{"formula": "cubic Si3N4", "sg": "#220", "case": "at the lattice parameters of Ge3N4", "xc": "DFT-LDA", "calculated smallest direct gap [eV]": 3.630, "lab value": "unstrained Si3N4 (cubic spinel, Fd-3m): band gap 4.8 eV (powder, soft X-ray absorption and emission spectroscopy)"}
{"formula": "trigonal TiSiC2", "sg": "#156", "case": "P3m1 ordered phase, 38% dissimilar pairs", "xc": "DFT (PBE)", "mean electron effective mass [m_e]": 1.11}
{"formula": "tetragonal Mn3Zn2Ga", "sg": "#123", "xc": "PET-OMat-S (machine-learned potential)", "elastic constant C44 [GPa]": 89.30}
{"formula": "rhombohedral HgCd4S3Se2", "sg": "#160", "xc": "MACE-MPA-0 (machine-learned potential)", "bulk modulus [GPa]": 45}
{"formula": "monoclinic InGa3O6", "sg": "#8", "case": "ε_biax = -1% in the (010) plane", "xc": "SevenNet-l3i5 (machine-learned potential)", "energy relative to the unstrained cell [meV/atom]": 2.000, "mean in-plane stress, positive in tension [GPa]": -2.717}
{"formula": "zinc-blende AlP", "sg": "F-43m", "case": "+0.5% biaxial strain in the (110) plane", "xc": "DFT-LDA", "energy relative to the unstrained cell [meV/atom]": 0.538, "mean in-plane stress, positive in tension [GPa]": 0.899}
{"formula": "cubic FeNi2O4", "sg": "#227", "case": "ε_biax = +0.8% in the (001) plane", "xc": "DFT (PBE)", "remark": "doubtful", "volume [Å³/atom]": 9.6}
{"formula": "trigonal Fe2Ni", "sg": "#164", "xc": "MACE-MPA-0 (machine-learned potential)", "volume [Å³/atom]": 11.7}